First-principles data

Formula  Space group  Case  Functional  Remark  Result  measured
chalcopyrite copper gallium sulfide  I4̄2d, tetragonal  -  HSEsol  -  theoretical band-gap energy 2.2 eV  band gap 2.4 eV
rock-salt barium oxide  -  geometry optimized at the r²SCAN+rVV10 level  r²SCAN  -  optical permittivity ε_opt 3.89  electronic permittivity 3.83
CaZn₂N₂  P3̄m1, trigonal  -  vdW-DF-cx  -  ΔE_f -0.5 eV per atom  -
NaMnF3  Pnma  -  AM05  -  local spin moment on Mn 4.12 μ_B  -
lithium iodide  Fm3̄m, cubic  -  r2SCAN+D4  -  G_iso 14.5 GPa; Young's modulus (isotropic average) 35.6 GPa; orientation-averaged Poisson's ratio 0.227; C11 38.2 GPa; C12 13.5 GPa; C13 13.5 GPa  shear modulus 10.89 GPa (rock salt, single crystal, 295 K, Hill average of single-crystal constants, ultrasonic pulse), Young's modulus 27.45 GPa (NaCl structure, polycrystal, 298 K, Voigt-Reuss-Hill average of single-crystal constants, from single-crystal elastic constants), Poisson's ratio 0.262 (NaCl structure, polycrystal, 298 K, Voigt-Reuss-Hill average of single-crystal constants, from single-crystal elastic constants), C11 28.5 GPa (300 K), C12 14 GPa (300 K)
Sr2PbO4-type cadmium stannate  -  -  HSEsol  -  theoretical band-gap energy 2.1 eV  -
hexagonal Laves phase ScFe₂  P6₃/mmc, hexagonal  -  vdW-DF-cx  -  net magnetization 0.8 μB per atom  net moment 0.967 μB/atom (at 4.2 K, by magnetometry)
ThSi2-type BaGe2  I41/amd  -  BEEF-vdW  -  V/N 29 Å³ per atom  volume 27.76 Å³/atom (diffraction)
spinel ZnCr₂Se₄  -  -  revPBE  -  a 10.682 Å  a = 10.498 Å (cubic spinel, 300 K, X-ray diffraction)
zinc-blende manganese sulfide  -  -  revPBE+D3  D3 may have made this false  a 5.347 Å  a = 5.611 Å (zincblende)
CaPtO3  Cmcm  -  PBE  -  K_0 147 GPa  -
tellurium tetrachloride  C2/c, monoclinic  -  PET-MAD (a learned potential that was trained on r2SCAN), at its own relaxed structure and not DFT's  -  ΔE_f -0.7 eV per atom  formation enthalpy -326.4 kJ/mol (298 K)
CsGeB₃O₇  Pna2₁, orthorhombic  structure relaxed at the r²SCAN level  G0W0 from HSE06  -  theoretical direct band gap 8.72 eV  band gap 5.76 eV
CoPt3  Pm-3m  -  vdW-DF-cx  -  K_0 237 GPa  -
W₅B₂₁  P6₃/m, hexagonal  -  optB86b-vdW  -  V/N 9 Å³ per atom  -
Bi₆Cu₃S₁₀I  Pnma, orthorhombic  -  BLYP  it relaxed far from the starting structure  a 18.651 Å; unit-cell parameter b 4.157 Å; cell parameter along the c axis 28.449 Å  a = 17.476, b = 4.008, c = 27.391 Å (296 K, diffraction, on the paper's own axes)
CsYTe₃O₈  R3̄, rhombohedral  -  r²SCAN  -  a 7.341 Å; cell parameter along the c axis 29.149 Å  a = 7.377, c = 28.933 Å (298 K, diffraction)
diamond-cubic germanium  Fd3̄m, cubic  -  revPBE  -  G_iso 44.4 GPa; Young's modulus (isotropic average) 105 GPa; orientation-averaged Poisson's ratio 0.184; C11 99.6 GPa; C12 33.4 GPa; C13 33.4 GPa  shear modulus 54.5 GPa (isotropic aggregate from single-crystal elastic constants), Young's modulus 132 GPa, Poisson's ratio 0.207 (isotropic average of measured elastic constants), C11 128.35 GPa (single crystal, 298 K), C12 48.3 GPa (diamond, 300 K)
β-magnesium molybdate  -  -  PET-OMATPES (a learned potential that was trained on r2SCAN), at its own relaxed structure and not DFT's  -  ΔE_f -2.5 eV per atom  formation enthalpy -329.9 kcal/mol (298 K)
CoFe2O4  Imma  -  vdW-DF2  -  K_0 163 GPa  CoFe2O4 (Fd-3m): bulk modulus 185.7 GPa (single crystal, from measured single-crystal elastic constants)
half-Heusler titanium cobalt antimonide  -  -  AM05  -  K_0 157 GPa  -
tetragonal silver indium sulfide  -  -  MS2  -  ΔE_f -0.4 eV per atom  -
α-lithium iridate  C2/m, monoclinic  -  vdW-DF2  -  ΔE_f -1.7 eV per atom  -
orthorhombic PdSe2  Pbca  -  r2SCAN+rVV10  -  atomisation energy per atom 3.60 eV per atom  -